compound; symmetry; case; method; remark; result; experiment
AgCuAl6; Fm-3m; -; HSE06 hybrid DFT; doubtful; average DOS within approximately ±0.2 eV of the Fermi level 0.326 states/eV per atom; -
Nb4B2SnO; P-6m2; -; SOGGA; -; average DOS within approximately ±0.2 eV of the Fermi level 0.441 states/eV per atom; -
Co8Sn; I4/mmm; -; PET-OMat-S (machine-learned potential); without LO-TO splitting; highest-frequency Γ mode without LO–TO splitting 281 cm⁻¹; -
RuPt2Al4; R-3m; -2% strain applied along the [0001] axis; DFT (PBEsol); -; minimum optical phonon frequency ω_min at the Γ point (imaginary modes negative) 91.77 cm⁻¹; -
FeCo5Al3Si3; Imm2; -; MACE-MPA-0 (machine-learned potential); -; volume per atom 11 Å3/atom; -
Na3AuI2; I4/mmm; -; WC; -; harmonic average of the effective mass of holes over crystal directions 1.301 m₀; -
BaMgBiH; P4/nmm; -; HSE06 hybrid DFT; -; bulk modulus 31 GPa; -
K4CdP2; R-3m; -; DFT (PBEsol); -; "harmonic average of the effective mass of holes over crystal directions 2.226 m₀; arithmetic mean of the Voigt and Reuss shear moduli 8.75 GPa; aggregate Young's modulus Y (VRH) 22.53 GPa; elastic stiffness coefficient c11 31.47 GPa; elastic stiffness coefficient c12 10.57 GPa"; -
Cs2SnCl3Br; I4mm; -; HSE06 hybrid DFT; -; calculated E_gap 2.1 eV; -
BiTaO4; I41/a; -; r2SCAN meta-GGA; -; volume per atom 13 Å3/atom; BiTaO4 (Pnna): volume = 13.72 Å³/atom (diffraction)
Sn3Ge8Si; P3m1; -; GFN1-xTB (tight binding); -; "arithmetic mean of the Voigt and Reuss shear moduli 24.82 GPa; aggregate Young's modulus Y (VRH) 66.17 GPa; elastic stiffness coefficient c11 98.79 GPa; elastic stiffness coefficient c12 51.25 GPa; elastic stiffness coefficient c13 42.32 GPa; elastic stiffness coefficient c33 125.9 GPa"; -
anatase TiO2; -; +0.8% (001) biaxial strain; DFT (PBEsol); -; "cell length a 3.803 angstrom; cell length c 9.450 angstrom; density 3.880 g cm⁻³; average nearest-neighbor distance 1.941 angstrom; minimum first-shell distance around O 1.941 angstrom; largest O–ligand distance in the first coordination shell 1.976 angstrom"; unstrained TiO2 (anatase, I41/amd): a = 3.79, c = 9.51 Å, density = 3.9 g/cm³ (theoretical density)